First-principles data

| formula | space group | system | functional | result | experiment |
|---|---|---|---|---|---|
| monoclinic TiWNiCu | Pm | - | r²SCAN | lattice constant a 5.624 Å; lattice constant b 3.249 Å; lattice constant c 5.933 Å; density 10.84 g/cm³; mean distance to the nearest neighbour 2.546 Å; β of the conventional cell 90.34 ° | - |
| In4GaAlAs6 | Cm | +1.6% biaxial strain in the (001) plane | r²SCAN | lattice constant a 18.70 Å; lattice constant b 4.279 Å; lattice constant c 8.352 Å; density 5.138 g/cm³; mean distance to the nearest neighbour 2.570 Å; shortest distance from In to its first shell of neighbours 2.630 Å | - |
| tetragonal Ba₂OsP₂ | I4/mmm | at a pressure of 1 GPa | r²SCAN | lattice constant a 4.583 Å; lattice constant c 14.43 Å; density 5.772 g/cm³; mean distance to the nearest neighbour 2.611 Å; shortest distance from Os to its first shell of neighbours 2.201 Å; longest distance from Os to its first shell of neighbours 2.201 Å | - |
| orthorhombic NbW₂CN₂ | Amm2 | under uniaxial strain of -2% in the [100] direction | r²SCAN | lattice constant a 2.789 Å; lattice constant b 2.930 Å; lattice constant c 15.23 Å; density 13.36 g/cm³; mean distance to the nearest neighbour 2.183 Å; shortest distance from N to its first shell of neighbours 2.182 Å | - |
| tetragonal Bi₃Se₃O₂ | I4/mmm | - | r2SCAN+D3(BJ) | lattice constant a 4.016 Å; lattice constant c 44.76 Å; density 8.241 g/cm³; mean distance to the nearest neighbour 2.493 Å | - |
| tetragonal LaCoGe₃ | I4mm | - | r²SCAN | lattice constant a 4.338 Å; lattice constant c 9.845 Å; density 7.452 g/cm³; mean distance to the nearest neighbour 2.486 Å; shortest distance from Co to its first shell of neighbours 2.292 Å; longest distance from Co to its first shell of neighbours 2.353 Å | a = 4.351, c = 9.872 Å (tetragonal BaNiSn3 type, 300 K, powder X-ray diffraction) |
| SrCu2SiS4 | P-42c | at 1.5 GPa | HSE06 | lattice constant a 5.432 Å; lattice constant c 11.48 Å; density 3.639 g/cm³; mean distance to the nearest neighbour 2.280 Å; shortest distance from Sr to its first shell of neighbours 2.785 Å; longest distance from Sr to its first shell of neighbours 2.785 Å | SrCu2SiS4 (trigonal) at ambient pressure: density 3.825 g/cm³ (from X-ray cell) |
| tetragonal Re₄Fe₂PtNi₃ | P4mm | - | GGA-PBEsol | lattice constant a 3.068 Å; lattice constant c 13.40 Å; density 16.16 g/cm³; mean distance to the nearest neighbour 2.536 Å | - |